Computed values

Ga2AlAsSb2 in I-4m2, -1% uniaxial strain along [110]
functional: PET-OMat-S (machine-learned potential)
lowest optical phonon at the zone centre (negative if imaginary): 27.79 cm⁻¹

Ba2SrO3 in Cmcm, at 6 GPa
functional: r²SCAN
remark: without LO-TO splitting
top optical phonon: 483 cm-1

ordered Na2AuP0.5Sb0.5 in Amm2
functional: PBEsol
remark: without LO-TO splitting
top optical phonon: 319 cm-1

Al4Ga2SbAs5 in R3
functional: PBEsol
volume: 23.7 Å³/atom

Ba2YZrO6 in C2/m, -1.2% biaxial strain in the (001) plane
functional: HSE06
density of states within about 0.2 eV of the Fermi level: 0.707 states/eV per atom
energy relative to the unstrained cell: 2.536 meV/atom
mean in-plane stress, positive in tension: -2.217 GPa

germanium(IV) oxide in Cc
functional: PBEsol
energy of formation: -1.64 eV/atom
measured: GeO2 (phase not stated): formation enthalpy = -138.7 kcal/mol (crystalline)

gallium(II) oxide in Immm
functional: HSE06
calculated band gap: 3.06 eV

Mg4Bi2AsPO12 in Amm2, at 3 GPa
functional: r²SCAN
remark: without LO-TO splitting
top optical phonon: 1124 cm-1

dilithium oxide in Pnma, +1% uniaxial strain along [010]
functional: r2SCAN+D4
static permittivity: 13.1
measured: unstrained Li2O (Fm-3m): static permittivity = 8.1 (single crystal, 298 K)

ordered Sn0.2Si0.4Ge0.4 in Cm, at 1 GPa
functional: r²SCAN
lowest optical phonon at the zone centre (negative if imaginary): 60.29 cm⁻¹

NiAu3In2 in P-3m1
functional: PBEsol
energy of formation: -0.07 eV/atom

AgMg2GaS4 in I-42m
functional: r²SCAN
density: 3.328 g/cm³
mean distance to the nearest neighbour: 2.360 Å
lattice constant a: 5.738 Å
lattice constant c: 10.74 Å
mean distance from Mg to its 4 nearest neighbours: 2.447 Å

Sr3PbO4 in Amm2
functional: HSE06
calculated band gap: 2.67 eV

Sc4PAsBiSb in P2/m
functional: PBEsol
density of states within about 0.2 eV of the Fermi level: 0.269 states/eV per atom

L12 Al3Y
functional: HSE06
density of states within about 0.2 eV of the Fermi level: 0.262 states/eV per atom
mean Fermi velocity: 9.225 10⁵ m/s

InBiO4 in C2/c
functional: HSE06
energy of formation: -1.02 eV/atom

PdNiSn4 in P4/mmm
functional: HSE06
density of states within about 0.2 eV of the Fermi level: 0.346 states/eV per atom

Zr2MoCN in C2
functional: r2SCAN-L
density of states within about 0.2 eV of the Fermi level: 0.390 states/eV per atom

2H-germanium
functional: r²SCAN
lowest optical phonon at the zone centre (negative if imaginary): 58.52 cm⁻¹

CaF2-type nickel disilicide, +1% biaxial strain in the (001) plane
functional: MACE-MPA-0 (machine-learned potential)
volume: 13.6 Å³/atom
measured: unstrained NiSi2 (Fm-3m): volume = 13.17 Å³/atom (diffraction)

Cd4Se3O in P-43m
functional: PBEsol+D3
volume: 23.9 Å³/atom

TaTe2H in R3m
functional: rev-vdW-DF2
energy of formation: -0.40 eV/atom

ordered BeS0.5Se0.5 in I-42d, at 5 GPa
functional: PET-OMat-S (machine-learned potential)
mean lattice thermal conductivity at 300 K: 68.70 W/(m K)
lattice thermal conductivity across the c axis at 300 K: 68.51 W/(m K)
lattice thermal conductivity along the c axis at 300 K: 69.08 W/(m K)
mean lattice thermal conductivity at 300 K with a single isotope of each element: 91.90 W/(m K)

Ta2AuGa in Cmm2
functional: r²SCAN
volume: 17.1 Å³/atom